Q: What does TPSS give for nickel disilicide (NiSi2) [Fm-3m, cubic]?
A: The volume is 13.1 Å³/atom.
Experimentally, it has a volume of 13.17 Å³/atom (diffraction).

Task: estimate the optPBE-vdW result for KNaZnS2 [C2/c, monoclinic].
Answer: hole mass (harmonic mean over directions) 1.025 m_e

Q: What does DFT (LDA) give for YGaO2S [P4mm, tetragonal]?
A: The hole mass (harmonic mean over directions) is 0.689 m_e.

Q: What does DFT-r2SCAN give for Ge2Sn4SiC [Amm2, orthorhombic] ([100] axis strained uniaxially by +0.8%)?
A: The longest distance from Ge to its first shell of neighbours is 2.071 Å and the mean transverse strain is -0.194 %.